Calculated properties

Formula  Space group  Method  Volume [Å³ per atom]  measured
PdBiAgF6  P4_2nm, tetragonal  r2SCAN  17  -
ZnAgCaF6  P4_2nm, tetragonal  r2SCAN  14  -
PtTi6Te2  P-62m, hexagonal  r2SCAN  18  -
BiNiAs  P2_1/c, monoclinic  r2SCAN  20  -
VMnFe4  P2/c  r2SCAN  12  -
GaCo2Sc6  Immm, orthorhombic  r2SCAN  19  -
TlCuSe2O8  R-3, rhombohedral  r2SCAN  15  -
YIn(AsO4)2  I-4m2  r2SCAN  13  -
Pd3ZrSc2  Cmmm, orthorhombic  r2SCAN  18  -
Ir5Ba6O16  Cmce, orthorhombic  r2SCAN  15  -
PaCr2Na3S6  C2/m, monoclinic  r2SCAN  20  -
Os3URb2O12  C2, monoclinic  r2SCAN  15  -
V2Sm5O12  C2/m, monoclinic  r2SCAN+U  14  -
ErLaS3  P2_1/m, monoclinic  r2SCAN  24  ErLaS3 (Pnma): volume = 23.38 Å³/atom (193 K, diffraction)
GaAgFe  P4/nmm, tetragonal  r2SCAN  14  -
In10Ca7  R-3m, rhombohedral  r2SCAN  29  -
AlBi2S4I  C2/m, monoclinic  r2SCAN+rVV10  26  -
Sc2MgAu  P4/mmm  r2SCAN  20  -
AuNiBa2As2  P-6m2, hexagonal  r2SCAN+rVV10  26  -
V3F10  Pmma, orthorhombic  r2SCAN+U  13  -
InSr2Ge  P2_1/m, monoclinic  r2SCAN  33  -
CsSiB3O7  Pna2_1, orthorhombic  r2SCAN  14  volume = 13.35 Å³/atom (293 K, diffraction)
Al5Ga8Zn  I-4, tetragonal  r2SCAN  18  -
InNiCoMn  F-43m, cubic  r2SCAN  14  -
MoO2Te  P-1, triclinic  r2SCAN+U  15  -
Pd4Sr3As4  Immm, orthorhombic  r2SCAN  22  -
Ag4Au4Sn  I4/mmm  r2SCAN  18  -
C16H10F6N2O2Pd  P-1  r2SCAN+rVV10  10  -
YBS3  P2_1/c, monoclinic  r2SCAN  19  -
RaHAt  P4/nmm  r2SCAN+rVV10  32  -
FeMgSc2C  P4/mmm, tetragonal  r2SCAN  16  -
MnCe2O2S2  C2/m, monoclinic  r2SCAN  18  -